DFT results

formula  space group  experiment  functional  cell volume per atom [Å^3/atom]
ScP5  P2_1/m  -  r2SCAN  18.7
La2SbCl2  P-3m1  -  r2SCAN+rVV10  30.1
ThBe2H2  P6/mmm  -  r2SCAN  11.0
KBC4N4  I4_1/a  -  r2SCAN+rVV10  16.5
AuRhO2  P6_3/mmc  -  r2SCAN  12.7
MgRhAs  F-43m  -  r2SCAN  17.5
CsTaSe3  Cmc2_1  -  r2SCAN  31.8
CaPt2ZnH  P4/mmm  -  r2SCAN  14.4
LiBeSb  F-43m  LiBeSb (P63mc): volume = 16.78 Å³/atom (diffraction)  r2SCAN  17.0
Li2Si2O5  Pbcn  volume = 11.06 Å³/atom (diffraction)  r2SCAN  11.0
LaPt  Pnma  -  r2SCAN  25.2
LiCaAcN2  P3m1  -  r2SCAN+rVV10  16.8